At the PBEsol level, K2TaNbO6 in Amm2 (+0.75% biaxial strain in the (001) plane) (remark: without LO-TO splitting) shows a top optical phonon of 861 cm-1.
According to PET-MAD-S 1.6 (machine-learned potential), rock salt PbTe (+0.5% uniaxial strain along [001]) (remark: without LO-TO splitting) has a top optical phonon of 35 cm-1. As measured, unstrained PbTe (Fm-3m) has a highest zone-centre phonon of 31.7 cm⁻¹ (a transverse optical mode, at 300 K).
According to SevenNet-l3i5 (machine-learned potential), Y2TiAlO6 in P4/mmm (remark: without LO-TO splitting) has a top optical phonon of 733 cm-1.
At the PBE level, PbGe2Se3 in P-3m1 (remark: without LO-TO splitting) shows a top optical phonon of 174 cm-1.
According to PET-OMat-S (machine-learned potential), α-WSi2 (-0.75% biaxial strain in the (100) plane) (remark: without LO-TO splitting) has a top optical phonon of 445 cm-1. In the lab, WSi2 (I4/mmm) shows a highest zone-centre phonon of 450 cm⁻¹ (film, Raman scattering).
According to PBE, CsKClI in R3m (+2.25% shear strain between [1-100] and [0001]) (remark: without LO-TO splitting) has a top optical phonon of 113 cm-1.
At the PET-OMat-S (machine-learned potential) level, SnCdZn2O4 in Amm2 (remark: without LO-TO splitting) shows a top optical phonon of 505 cm-1.
According to PET-MAD-S 1.6+D3(BJ) (machine-learned potential), Mo2S2SeTe in P3m1 (+2% uniaxial strain along [0001]) (remark: without LO-TO splitting) has a top optical phonon of 425 cm-1.
At the PBE level, Ga2AlAs3 in I-4m2 (remark: without LO-TO splitting) shows a top optical phonon of 363 cm-1.
According to LDA, CdZnSeTe in Pmm2 (-2% biaxial strain in the (001) plane) (remark: without LO-TO splitting) has a top optical phonon of 199 cm-1.
According to SevenNet-0 (machine-learned potential), Au2O3Cl in R-3m (remark: without LO-TO splitting) has a top optical phonon of 512 cm-1.
At the GFN1-xTB (tight binding) level, CuPt-ordered Ga2PAs (remark: without LO-TO splitting) shows a top optical phonon of 303 cm-1.
At the SevenNet-l3i5 (machine-learned potential) level, Li2CuAl3O6 in C2/m (remark: without LO-TO splitting) shows a top optical phonon of 716 cm-1.
According to PET-OMat-S (machine-learned potential), K2PtBr4 in P4/mmm (+2.4% biaxial strain in the (001) plane, other dimensions held) (remark: without LO-TO splitting) has a top optical phonon of 218 cm-1. Experimentally, unstrained K2PtBr4 (P4/mmm) has a highest zone-centre phonon of 232 cm⁻¹ (powder, far-infrared transmission).
According to PBEsol, WZ GaAs (+2.4% uniaxial strain along [0001]) (remark: without LO-TO splitting) has a top optical phonon of 262 cm-1. Experimentally, GaAs (P63mc) has a highest zone-centre phonon of 267 cm⁻¹ (nanostructure, Raman scattering at room temperature).
At the PBEsol level, LiAlH4 in P-43m (remark: without LO-TO splitting) shows a top optical phonon of 1892 cm-1. When LiAlH4 (P21/c) is measured, the highest zone-centre phonon is 1837 cm⁻¹ (Raman).
According to GFN1-xTB (tight binding), AgCuCl2 in P3m1 (on the lattice of AgCuBr2) (remark: without LO-TO splitting) has a top optical phonon of 206 cm-1.
At the PBEsol level, In6AlP3Sb4 in R3m (remark: without LO-TO splitting) shows a top optical phonon of 316 cm-1.
At the r2SCAN level, Ag3CuSn4 in P-3m1 (remark: without LO-TO splitting) shows a top optical phonon of 198 cm-1.
At the optB88-vdW level, a sheet of HfSiTe (+1% biaxial strain in its plane) (remark: without LO-TO splitting) shows a top optical phonon of 322 cm-1.
At the PET-OMAD-S (machine-learned potential) level, SiGe in P3m1 (+1.2% biaxial strain in the (0001) plane) (remark: without LO-TO splitting) shows a top optical phonon of 463 cm-1. In the lab, Si0.5Ge0.5 (diamond-type random alloy, Fd-3m) shows a highest zone-centre phonon of 490 cm⁻¹ (film, 300 K, Raman scattering).
According to PET-OMat-S (machine-learned potential), SiNbCN in R3m (remark: without LO-TO splitting) has a top optical phonon of 714 cm-1.
According to PBEsol, chalcopyrite-type ZnGeP2 (remark: without LO-TO splitting) has a top optical phonon of 386 cm-1. When it is measured, the highest zone-centre phonon is 399 cm⁻¹ (optical phonon spectroscopy).
According to PET-OMat-S (machine-learned potential), CeCo2Ga2 in I4/mmm (remark: without LO-TO splitting) has a top optical phonon of 277 cm-1.
According to PBE+D3(BJ), ZrS2 in P-3m1 (-0.75% biaxial strain in the (0001) plane) (remark: without LO-TO splitting) has a top optical phonon of 330 cm-1. Measurements on unstrained ZrS2 (P-3m1) find a highest zone-centre phonon of 335 cm⁻¹ (Raman at room temperature).
At the r2SCAN level, InGaAs2 in P3m1 (+0.8% biaxial strain in the (0001) plane) (remark: without LO-TO splitting) shows a top optical phonon of 258 cm-1.
According to PBE+D3, In2NSb in P-4m2 (remark: without LO-TO splitting) has a top optical phonon of 423 cm-1.
At the SevenNet-l3i5+D3(BJ) (machine-learned potential) level, ZnInGaO4 in R3m (remark: without LO-TO splitting) shows a top optical phonon of 617 cm-1.
According to PBEsol, Ni9Al2Ge in P4/mmm (remark: without LO-TO splitting) has a top optical phonon of 341 cm-1.
According to LDA, hcp Cd in P63/mmc (at 4 GPa) (remark: without LO-TO splitting) has a top optical phonon of 132 cm-1.
According to LDA, GeSi3 in Pmn21 (+1.5% biaxial strain in the (001) plane) (remark: without LO-TO splitting) has a top optical phonon of 487 cm-1. In experiments on Si0.75Ge0.25 (diamond-type random alloy, Fd-3m), the highest zone-centre phonon is 502 cm⁻¹ (film, 300 K, Raman scattering).
According to MACE-MPA-0 (machine-learned potential), MgZn3O4 in Cm (+1.2% biaxial strain in the (100) plane) (remark: without LO-TO splitting) has a top optical phonon of 498 cm-1.